Simulation summary

Crystal	Symmetry	System	lab value	Functional	Remark	Result
CuBiS2	#156	external pressure of 4 GPa	-	GGA-PBEsol	-	relative change in volume ΔV/V0 -5.841 %
Ge5SiN8	F-43m	+1% biaxial strain in the (111) plane	-	PET-MAD-S 1.6 (machine-learned potential)	-	strain energy per atom 3.705 meV per atom; average in-plane stress (tensile positive) 6.113 GPa
Sr2PdO3	#71	-1% strain applied along the [001] axis	-	HSE06@PBE	-	theoretical lowest direct bandgap 2.264 eV
HfZr2CN2	#156	-2% (11-20) biaxial strain	-	PET-OMAD-S (machine-learned potential)	-	strain energy per atom 14.73 meV per atom; average in-plane stress (tensile positive) -10.24 GPa
Y2RhZn	P4/mmm	+3% biaxial strain in the (001) plane	-	r²SCAN	doubtful	average DOS within approximately ±0.2 eV of the Fermi level 0.679 states/eV per atom; Fermi velocity averaged over the Fermi surface 5.098 10⁵ m/s
SrCuOS	Pmmm	-	-	revPBE	-	Fermi velocity averaged over the Fermi surface 4.729 10⁵ m/s
La2NiO4	#69	-	La2NiO4 (P42/ncm): ordered moment = 1.7 μB (for Ni, roughly)	r²SCAN	-	highest spin magnetic moment among all atomic sites 1.505 μ_B
SnSi3C4	#156	biaxially strained by +2.25% in the (0001) plane, cell otherwise fixed	-	HSE06@PBE	-	theoretical VBM–CBM gap 2.15 eV
CaFCl	#194	+1.5% strain applied along the [1-100] axis	unstrained CaFCl (P4/nmm): volume = 17.23 Å³/atom (diffraction)	PET-OMAD-S (machine-learned potential)	-	average volume per atom 17.8 Å^3/atom
SrMn2As2	#164	-2% (0001) biaxial strain	-	GGA-PBEsol	not the ground state	perpendicular strain ε⊥ along the (0001) normal 1.495 %
Fe2CoNi	#123	-1.5% (001) biaxial strain	-	GGA-PBE	-	lattice constant a 2.864 Å; c lattice constant 5.593 Å; density 8.299 g cm⁻³; mean nearest-neighbour (NN) spacing 2.457 Å; shortest Co–X distance (X in the first shell) 2.454 Å; longest Co bond length in the first coordination shell 2.864 Å
SnMoS4	#187	-	-	PET-OMat-S+D3(BJ) (machine-learned potential)	without LO-TO splitting	highest-frequency Γ mode without LO–TO splitting 413 cm⁻¹
MgZn5S3Se3	#156	-	-	revPBE	-	direction-averaged hole mass mh (harmonic mean) 0.416 m_e
CuCdZn4O6	#8	-	-	DFT-LDA	doubtful: it includes the strain energy of another functional's geometry	E_f -1.31 eV per atom
PbCrO3	Pm-3m	-	-	r²SCAN	not the ground state	net spin moment 0.40 μ_B/atom
aluminum hydride (AlH3)	#167	-1.6% (0001) biaxial strain	-	GGA-PBEsol	without LO-TO splitting	highest-frequency Γ mode without LO–TO splitting 1934 cm⁻¹